Calculated properties

Ba4As2S (Fd-3m, No. 227); GGA-PBEsol; elastic constant C44: 9.12 GPa; Poisson's ratio (Hill average): 0.402; longitudinal speed of sound in a polycrystal: 2.994 km/s; transverse speed of sound in a polycrystal: 1.211 km/s; elastic Debye temperature: 117.1 K
BaCdIrZn6 (P3m1, No. 156); PET-OMat-S (machine-learned potential); shear modulus (Hill average): 13.57 GPa; Young's modulus (Hill average): 37.63 GPa; elastic constant C11: 67.27 GPa; elastic constant C12: 42.20 GPa; elastic constant C13: 49.85 GPa; elastic constant C33: 87.85 GPa
Ir3RuS8 (R-3, No. 148); SevenNet-0 (machine-learned potential); energy of formation: -0.4 eV/atom
silver zinc tin sulfide (Ag2ZnSnS4) (Ama2, No. 40); GW (G0W0@HSE06); calculated smallest direct gap: 1.234 eV
SrAs2Se3S (P1, No. 1), P1 ordering, 36% unlike pairs; SCAN (remark: doubtful: it includes the strain energy of another functional's geometry); energy relative to the P1 order with 54% unlike pairs: 15.27 meV/atom
4H-zinc sulfide (P6_3mc, No. 186), +2% uniaxial deformation along [0001], cell otherwise fixed; HSE06@PBE; calculated smallest direct gap: 3.273 eV; vs experiment: unstrained ZnS (4H, P63mc): band gap = 3.85 eV
SnS2O8 (C2/m, No. 12); rMGGAC (remark: doubtful: the run may have ended in a false, metastable or unconverged electronic or spin state); calculated smallest direct gap: 4.356 eV
TaV2Ge2 (P4/mbm, No. 127), +1% [100] uniaxial strain; LDA (VWN); density of states within about 0.2 eV of the Fermi level: 0.780 states/eV per atom
LaNiSb (P6_3/mmc, No. 194); r²SCAN; density: 7.413 g/cm³; mean distance to the nearest neighbour: 2.792 Å; lattice constant a: 4.400 Å; lattice constant c: 17.07 Å; mean distance from the Ni site to its 7 nearest neighbours: 2.975 Å
LaMnTiSi2 (I-4m2, No. 119); r²SCAN (remark: doubtful); lowest optical phonon at the zone centre (negative if imaginary): 141.6 cm⁻¹
strontium superoxide (SrO4) (C2/c, No. 15); r²SCAN; mean distance from the Sr site to its 14 nearest neighbours: 2.796 Å
FeNb2S6 (Cm, No. 8); r²SCAN+rVV10; volume: 18 Å³/atom
Sc2InS (R-3m, No. 166); HSEsol; elastic Debye temperature: 396.4 K
HfZrMo2S4Se4 (C2/m); rev-vdW-DF2; mean distance from the Mo site to its 6 nearest neighbours: 2.486 Å
Sn2Te3 (R-3m); r²SCAN+rVV10 (remark: doubtful: it relaxed to a cell whose proportions differ from the given one's by over 8%); energy of formation: -0.2 eV/atom
zinc metastannate (ZnSnO3) (R32, No. 155); HSE; energy of formation: -1.6 eV/atom
Ti4CoCu3 (I4mm, No. 107); GGA-PBEsol; volume: 14 Å³/atom
Sr3ScPt4 (P4/mmm, No. 123); r²SCAN; volume: 23 Å³/atom
Ni3In2Bi (P6/mmm, No. 191), biaxially strained by +2.25% in the (0001) plane; HSE03; density of states within about 0.2 eV of the Fermi level: 0.440 states/eV per atom
Pb4ZnS5 (I4, No. 79); LAK (remark: doubtful: the cell isn't fully relaxed); mean electron mass: 0.35 m_e
FeSnAl (I4mm, No. 107); PET-OMat-S (machine-learned potential); volume: 16 Å³/atom
manganese tetraboride (MnB4) (Immm, No. 71); PET-OMat-S (machine-learned potential); volume: 7 Å³/atom; vs experiment: MnB4 (C2/m): volume = 7.33 Å³/atom (diffraction)
Y2Cu2In (P4/mbm, No. 127); LDA; calculated band gap: 0.0 eV
Cu8Ru (I4/mmm, No. 139); WC; calculated band gap: 0.0 eV